Simulation summary

Task: estimate the PET-OMat-S (machine-learned potential) result for Sb2Ga2PAs3 (space group Pm).
Answer: VRH shear modulus G 12.74 GPa, Hill Young's modulus E_H 30.13 GPa, ν (Hill average) 0.183, longitudinal sound speed in the polycrystalline material 2.641 km/s, isotropic aggregate V_S 1.646 km/s and θ_D from elastic constants 177.4 K

Q: What does DFT-LDA give for ScInO3 (space group R3c)?
A: The VRH shear modulus G is 74.00 GPa, the Hill Young's modulus E_H is 196.4 GPa, the elastic stiffness constant C11 is 315.4 GPa, the elastic stiffness constant C12 is 168.1 GPa and the elastic stiffness constant C13 is 130.2 GPa.

Q: What does MACE-MPA-0 (machine-learned potential) give for CdZn7O8 (space group Amm2)?
A: The VRH shear modulus G is 36.54 GPa, the Hill Young's modulus E_H is 99.50 GPa, the ν (Hill average) is 0.362, the longitudinal sound speed in the polycrystalline material is 5.480 km/s, the isotropic aggregate V_S is 2.551 km/s and the θ_D from elastic constants is 364.6 K.

Task: estimate the PET-OMAD-S (machine-learned potential) result for Ga3As2Sb (space group P3m1).
Answer: VRH shear modulus G 34.05 GPa, Hill Young's modulus E_H 85.05 GPa, elastic stiffness constant C11 106.8 GPa, elastic stiffness constant C12 33.12 GPa, elastic stiffness constant C13 27.92 GPa and elastic stiffness constant C33 116.8 GPa

Task: estimate the GGA-PBEsol result for HfZrO3S (space group Pmm2) (same cell size and shape as HfZrO3Se).
Answer: VRH shear modulus G 25.84 GPa, Hill Young's modulus E_H 64.27 GPa, ν (Hill average) 0.244, longitudinal sound speed in the polycrystalline material 3.503 km/s and isotropic aggregate V_S 2.038 km/s

Q: What does GGA-PBEsol give for rocksalt SnS (space group Fm-3m)?
A: The VRH shear modulus G is 33.75 GPa, the Hill Young's modulus E_H is 85.61 GPa, the elastic stiffness constant C11 is 155.9 GPa, the elastic stiffness constant C12 is 14.37 GPa, the elastic stiffness constant C44 is 19.53 GPa and the ν (Hill average) is 0.268.
In experiments on SnS (Pnma), the shear modulus is 14.5 GPa (ultrasonic pulse echo), the Young's modulus is 39.6 GPa (ultrasonic pulse echo) and the Poisson's ratio is 0.37 (ultrasonic pulse echo).

Task: estimate the MACE-MPA-0 (machine-learned potential) result for TaSi (space group Fm-3m).
Answer: VRH shear modulus G 102.9 GPa, Hill Young's modulus E_H 237.4 GPa, elastic stiffness constant C11 440.1 GPa, elastic stiffness constant C12 -48.88 GPa, elastic stiffness constant C44 52.49 GPa and ν (Hill average) 0.153

Task: estimate the GGA-PBEsol result for cubic BaF2 (space group Fm-3m).
Answer: VRH shear modulus G 25.97 GPa, Hill Young's modulus E_H 68.45 GPa, elastic stiffness constant C11 96.68 GPa, elastic stiffness constant C12 45.58 GPa and elastic stiffness constant C44 26.25 GPa
As measured, it has a shear modulus of 25.5 GPa (298 K, ultrasonic pulse superposition), a Young's modulus of 65 GPa (cubic, 293 K, polycrystal average from single-crystal data), a C11 of 91.99 GPa (single crystal, 298 K), a C12 of 41.57 GPa (single crystal, 298 K) and a C44 of 25.68 GPa (single crystal, 298 K).